PET-OMat-S (machine-learned potential) gives monoclinic Zr3MoSi4 in #6 a Voigt–Reuss–Hill shear modulus of 91.64 GPa and an isotropic Young's modulus in the Voigt–Reuss–Hill (VRH) scheme of 228.9 GPa.
PET-MAD-S 1.6 (machine-learned potential) predicts that tetragonal lead tungsten oxide in #141 has a Voigt–Reuss–Hill shear modulus of 17.23 GPa, an isotropic Young's modulus in the Voigt–Reuss–Hill (VRH) scheme of 47.71 GPa, a second-order elastic constant C11 of 113.3 GPa, a second-order elastic constant C12 of 35.54 GPa, a second-order elastic constant C13 of 46.05 GPa and a second-order elastic constant C33 of 142.6 GPa.
CHGNet 0.3.0 (machine-learned potential) predicts that tetragonal La2FeAlO6 in #123 has a Voigt–Reuss–Hill shear modulus of 77.84 GPa, an isotropic Young's modulus in the Voigt–Reuss–Hill (VRH) scheme of 201.6 GPa, a second-order elastic constant C11 of 272.6 GPa, a second-order elastic constant C12 of 103.0 GPa, a second-order elastic constant C13 of 114.2 GPa and a second-order elastic constant C33 of 269.2 GPa.
PBEsol gives cubic antiperovskite Ca3GeO in Pm-3m a Voigt–Reuss–Hill shear modulus of 51.55 GPa, an isotropic Young's modulus in the Voigt–Reuss–Hill (VRH) scheme of 121.5 GPa, a second-order elastic constant C11 of 130.1 GPa, a second-order elastic constant C12 of 29.46 GPa and a second-order elastic constant C44 of 52.39 GPa.
Measurements on In2O3 (phase not stated) find a Young's modulus of 160.03 GPa (film, 298 K, crystallised by plasma bombardment at -800 V bias, on glass, 30 nm indentation depth, nanoindentation). RPBE gives rhombohedral diindium trioxide a Voigt–Reuss–Hill shear modulus of 55.04 GPa, an isotropic Young's modulus in the Voigt–Reuss–Hill (VRH) scheme of 145.0 GPa, a second-order elastic constant C11 of 230.8 GPa, a second-order elastic constant C12 of 116.0 GPa and a second-order elastic constant C13 of 84.82 GPa.
PET-OMAD-S (machine-learned potential) gives rhombohedral AuCuSn2 in #146 a Voigt–Reuss–Hill shear modulus of 25.59 GPa, an isotropic Young's modulus in the Voigt–Reuss–Hill (VRH) scheme of 69.77 GPa, a second-order elastic constant C11 of 110.0 GPa, a second-order elastic constant C12 of 75.64 GPa, a second-order elastic constant C13 of 61.91 GPa and a second-order elastic constant C33 of 150.8 GPa.
SevenNet-0 (machine-learned potential) gives monoclinic Ti3SiSe8 in #12 a Voigt–Reuss–Hill shear modulus of 28.15 GPa and an isotropic Young's modulus in the Voigt–Reuss–Hill (VRH) scheme of 68.20 GPa.
MACE-MPA-0 (machine-learned potential) predicts that rhombohedral Cd2SnGeO6 in #146 has a Voigt–Reuss–Hill shear modulus of 74.51 GPa, an isotropic Young's modulus in the Voigt–Reuss–Hill (VRH) scheme of 192.3 GPa, a second-order elastic constant C11 of 298.2 GPa, a second-order elastic constant C12 of 133.2 GPa, a second-order elastic constant C13 of 91.94 GPa and a second-order elastic constant C33 of 192.1 GPa.
MACE-MPA-0 (machine-learned potential) predicts that rhombohedral NaLiTa2O6 in #155 has a Voigt–Reuss–Hill shear modulus of 85.79 GPa, an isotropic Young's modulus in the Voigt–Reuss–Hill (VRH) scheme of 213.8 GPa, a second-order elastic constant C11 of 264.4 GPa, a second-order elastic constant C12 of 56.00 GPa, a second-order elastic constant C13 of 92.31 GPa and a second-order elastic constant C33 of 256.1 GPa.
PBE+D3 predicts that CdZnS2 in P3m1 (on the lattice of CdZnSe2) has a Voigt–Reuss–Hill shear modulus of 21.64 GPa, an isotropic Young's modulus in the Voigt–Reuss–Hill (VRH) scheme of 52.95 GPa, a second-order elastic constant C11 of 59.75 GPa, a second-order elastic constant C12 of 18.83 GPa and a second-order elastic constant C13 of 13.35 GPa.
MACE-MPA-0 (machine-learned potential) gives orthorhombic SrGaAlTe4 in #23 a Voigt–Reuss–Hill shear modulus of 15.17 GPa and an isotropic Young's modulus in the Voigt–Reuss–Hill (VRH) scheme of 37.59 GPa.
PET-OMat-S (machine-learned potential) predicts that tetragonal Mn3PtN in #115 (remark: doubtful) has a Voigt–Reuss–Hill shear modulus of 70.16 GPa, an isotropic Young's modulus in the Voigt–Reuss–Hill (VRH) scheme of 183.9 GPa, a Poisson's ratio (Voigt–Reuss–Hill average) of 0.311, a polycrystalline longitudinal sound velocity of 5.094 km s⁻¹, a polycrystalline transverse sound velocity of 2.670 km s⁻¹ and a θ_D from the mean sound velocity of 381.9 K.
When SrCl2 (Fm-3m) is measured, the shear modulus is 14.34 GPa (fluorite, single crystal, 300 K, isotropic Hill average from single-crystal elastic constants, ultrasonic pulse), the C11 is 70.2 GPa (195 K, ultrasonic pulse echo), the C12 is 16 GPa (fluorite, single crystal, 300 K, ultrasonic), the C44 is 9.72 GPa (195 K, ultrasonic pulse echo) and the Poisson's ratio is 0.327 (fluorite, 298 K, Hill average of single-crystal constants, Brillouin scattering elastic constants). SevenNet-0 (machine-learned potential) predicts that fluorite-type SrCl2 in Fm-3m has a Voigt–Reuss–Hill shear modulus of 15.32 GPa, an isotropic Young's modulus in the Voigt–Reuss–Hill (VRH) scheme of 40.41 GPa, a second-order elastic constant C11 of 70.80 GPa, a second-order elastic constant C12 of 20.41 GPa, a second-order elastic constant C44 of 10.85 GPa and a Poisson's ratio (Voigt–Reuss–Hill average) of 0.319.
MACE-MPA-0 (machine-learned potential) gives Cd4ZnTe5 in Cm a Voigt–Reuss–Hill shear modulus of 13.30 GPa and an isotropic Young's modulus in the Voigt–Reuss–Hill (VRH) scheme of 35.48 GPa.
PET-OMat-S (machine-learned potential) gives SrMnAsBi in I4/mmm a Voigt–Reuss–Hill shear modulus of 20.95 GPa, an isotropic Young's modulus in the Voigt–Reuss–Hill (VRH) scheme of 43.86 GPa, a second-order elastic constant C11 of 57.50 GPa, a second-order elastic constant C12 of 1.97 GPa, a second-order elastic constant C13 of 3.97 GPa and a second-order elastic constant C33 of 22.59 GPa.
PBEsol predicts that hexagonal CdZn2Te3 in #186 has a Voigt–Reuss–Hill shear modulus of 19.22 GPa, an isotropic Young's modulus in the Voigt–Reuss–Hill (VRH) scheme of 50.61 GPa, a second-order elastic constant C11 of 71.73 GPa, a second-order elastic constant C12 of 34.47 GPa and a second-order elastic constant C13 of 27.88 GPa.